Computed values

[r2SCAN meta-GGA] AgPtO2 [#10]: density = 10.31 g/cm³, energy above competing phases = 42 meV/atom, cohesive energy = 4.00 eV/atom
[r²SCAN+rVV10] ferroelectric CsH2AsO4: density = 3.67 g/cm³, energy above competing phases = -11 meV/atom, cohesive energy = 3.99 eV/atom [measured: CsH2AsO4 (I-42d): density 3.53 g/cm³ (single crystal)]
[r²SCAN+U] Ni5O8 [#166]: formation energy = -0.90 eV/atom
[r²SCANh] TlCu2NbS4 [#40]: calculated band gap = 2.44 eV
[r2SCAN meta-GGA] NaZr2Te4 [#10]: density = 5.36 g/cm³, energy above competing phases = -9 meV/atom, cohesive energy = 4.19 eV/atom, states at Fermi level = 0.41 per eV per atom
[r2SCAN meta-GGA] Cd2ZnS3 [Cmc21]: magnetic moment = 0.00 μB/atom
[r²SCAN+rVV10] Sr2Se3 [#2]: formation energy = -1.80 eV/atom
[r²SCAN+DMFT at 600 K with a fixed double counting] Fe3GaSi2 [#19], double counting: fixed, bands: r2scan, kelvin: 600: magnetic ions' share of the states at the poorer edge of the gap by DMFT, taken as 0 if there is no gap or a wide band sets it = 0.00 %
[r2SCAN meta-GGA] Fe5Ga2B2 [Cmce]: largest atomic moment = 2.54 μB, magnetisation = 0.00 T, size of the spin polarisation at Fermi level = 0.00 %, lead of parallel spins over the best other order = -5 meV per magnetic atom
[derived from AFQMC on cohesion (with the RPA's size correction)] Ca2MoO5 [#5]: correlation contribution to the cohesive energy = 2.56 eV per atom
[r2SCAN meta-GGA] Rh3B [#62]: volume = 11.9 Å³/atom
[r²SCAN+rVV10] Te17Se12 (001) [#1] (remark: may be polar): surface energy = 0.21 J/m2
[a learned potential, quasi-harmonic to first order, on a structure that the potential relaxed and DFT didn't] Ga2Te5 [#87]: mean linear thermal expansion at 300 K by a learned potential = 12.4 10⁻⁶/K, mean linear thermal expansion from 300 to 1000 K by a learned potential = 12.6 10⁻⁶/K, mean Grüneisen parameter at 300 K by a learned potential = 0.72, thermal pressure coefficient at 300 K by a learned potential = 0.94 MPa/K, thermal expansion along a at 300 K by a learned potential = 13.2 10⁻⁶/K, thermal expansion along b at 300 K by a learned potential = 13.2 10⁻⁶/K
[r2SCAN meta-GGA] Ca3Mg2Ni13 [R-3m]: shear modulus = 60 GPa, Young's modulus = 154 GPa
[the RPA on formation and cohesion (on r²SCAN's orbitals)] ilmenite CdTiO3 [R-3] (remark: from hcp Ti): formation energy by the RPA = -2.48 eV per atom [measured: formation enthalpy -1231 kJ/mol (298 K, Barin's thermochemical tables)]
[DFT (PBEsol)] SrLaAu3 (010) [#63]: surface energy = 0.76 J/m2
[r2SCAN meta-GGA] Li2GeVO5 [#129]: bulk modulus = 104 GPa
[r2SCAN meta-GGA] MnTa4S8 [#194]: density = 7.08 g/cm³, energy above competing phases = -11 meV/atom, cohesive energy = 5.78 eV/atom, states at Fermi level = 0.36 per eV per atom
[HSE06 hybrid DFT] SiPN3 [#4]: strength of the strongest infrared line in HSE06 = 1609 km/mol per formula unit, strength per volume of all the infrared lines in HSE06 = 130.40 km/mol per Å³, share of the strongest infrared line in the strength of all, in HSE06 = 22 %, highest vibration at Γ, without the longitudinal shift, in HSE06 = 1350 cm⁻¹
[r2SCAN meta-GGA] rutile SnO2 (210): surface energy = 1.61 J/m2
[diffusion Monte Carlo on cohesion (with LDA's fixed nodes, against r²SCAN)] spinel Y2MgS4 [#227]: correction by diffusion Monte Carlo to the cohesive energy = 0.03 eV per atom
[r²SCAN+rVV10] Ga2SnBi2 [#12]: formation energy = 0.15 eV/atom
[rev-vdW-DF2] 1T-HfS2 [P-3m1]: volume = 22.1 Å³/atom
[r2SCAN meta-GGA] defect chalcopyrite HgGa2S4: formation energy = -0.68 eV/atom
[r2SCAN meta-GGA] Ni4Ta2O9 [#165]: shear modulus = 75 GPa, Young's modulus = 200 GPa
[diffusion Monte Carlo on cohesion (with LDA's fixed nodes, against r²SCAN+rVV10)] BaYSi4N7 [#186]: correction by diffusion Monte Carlo to the cohesive energy = -0.11 eV per atom
[r2SCAN meta-GGA] Sc2Co21B6 [#225]: volume = 10.1 Å³/atom
[r²SCAN+DMFT at 600 K with a fixed double counting] FeGe [#12], double counting: fixed, kelvin: 600: magnetic ions' share of the states at the poorer edge of the gap by DMFT, taken as 0 if there is no gap or a wide band sets it = 0.00 %
[r2SCAN meta-GGA] Y2MnS4 (131) [#36]: surface energy = 0.71 J/m2
[r2SCAN meta-GGA] K2LiMnH6 (21-30) [#164]: surface energy = 0.34 J/m2
[diffusion Monte Carlo on cohesion (with LDA's fixed nodes, against r²SCAN)] MgO [Pm-3m]: correction by diffusion Monte Carlo to the cohesive energy = -0.11 eV per atom
[r²SCAN+DMFT at 600 K, paramagnetic] perovskite CdVO3 [Pnma]: largest instantaneous local moment along one axis by DMFT = 1.56 μB, paramagnet's largest lasting local moment along one axis by DMFT = 0.64 μB, gap of the paramagnet by DMFT = 0.0 eV